DFT results

HSE06 hybrid DFT run on fluorite NpO2 finished: calculated band-gap energy = 2.69 eV [experimental value: NpO2 (Fm-3m): band gap = 2.85 eV (film, 295 K, optical absorption)]
r2SCAN meta-GGA run on Li2InGaSe2Te2 (No. 1) finished: calculated E_g (direct) = 0.732 eV
rev-vdW-DF2 run on ordered Hf0.5Zr0.5Ni2 (No. 164) (remark: doubtful: it includes the strain energy of another functional's geometry) finished: heat of formation = -0.46 eV per atom
SevenNet-l3i5 (machine-learned potential) run on NaHCl2 (No. 58), [010] axis strained uniaxially by +1.5% finished: average volume per atom = 21.5 Å³/atom
AM05 run on BaPb2Te3 (No. 164), +1% biaxial strain parallel to (0001) finished: average volume per atom = 37.0 Å³/atom
WC run on HfZrPtCo (No. 216) finished: electronic density of states near the Fermi level (within about 0.2 eV) = 1.030 states/eV per atom, Fermi-surface average of v_F = 3.862 10⁵ m/s, spin polarisation near the Fermi level = -8.97 %, largest on-site spin moment = 0.932 Bohr magnetons
B3PW91 run on CdV2O6 (No. 38), at the lattice parameters of ZnV2O6 finished: calculated E_g (direct) = 3.669 eV
vdW-DF-C09 run on Ag2Cu5 (No. 139), initial space group: Immm (remark: doubtful: it includes the strain energy of another functional's geometry) finished: heat of formation = 0.06 eV per atom
HSE06 hybrid DFT run on Ca3FeRuS8 (No. 160) finished: largest on-site spin moment = 3.415 Bohr magnetons
DFT (PBEsol) run on MgGa2SSe3 (No. 1) finished: average volume per atom = 24.3 Å³/atom
vdW-DF-C09 run on Ca2ZnO3 (No. 164) finished: incompressibility = 129 GPa
r2SCAN meta-GGA run on Co2Ni2Cu3 (No. 44) finished: unit-cell parameter a = 2.469 angstrom, lattice parameter b = 3.645 angstrom, lattice parameter c = 17.15 angstrom, volumetric mass density = 9.162 g/cm^3, mean nearest-neighbour distance = 2.441 angstrom, shortest Cu–neighbor distance in the first coordination shell = 2.425 angstrom
optB88-vdW run on WMo3S6Se2 (No. 44), under 0.5 GPa finished: harmonic average of the effective mass of holes over crystal directions = 0.768 m0
optB88-vdW run on C12H12S4 (No. 14) finished: calculated band-gap energy = 1.41 eV
DFT (PBEsol) run on Sn3Se4 (No. 12) finished: heat of formation = -0.38 eV per atom
HSE06 hybrid DFT run on SrCa3Po4 (Pm-3m) finished: calculated band-gap energy = 2.16 eV
DFT (PBEsol) run on Co2Pb5 (No. 166) finished: incompressibility = 70 GPa
HSE06 hybrid DFT run on Sc4RuPd2Zn (R-3m) finished: calculated band-gap energy = 0.00 eV
r²SCAN+rVV10+SOC run on NiOBr (No. 59) finished: calculated band-gap energy = 0.00 eV
DFT-LDA run on BaSrFeSbO6 (No. 216) finished: net magnetic moment μ = 0.50 Bohr magnetons per atom
PBEsol+DMFT run on TaNb2WTe8 (No. 44) finished: largest persistent d-electron local moment in the paramagnet = 0.309 Bohr magnetons, maximum short-time (τ = 0) d-shell moment = 1.768 Bohr magnetons, quasiparticle mass enhancement = 1.127
PBEsol+DMFT run on IrPd2 (No. 139), under 8 GPa finished: calculated band-gap energy = 0.00 eV
SG4 run on BaPb2 (No. 164) finished: heat of formation = -0.46 eV per atom
SCAN0 run on BaLaCuS2Se (No. 63) finished: calculated band-gap energy = 3.05 eV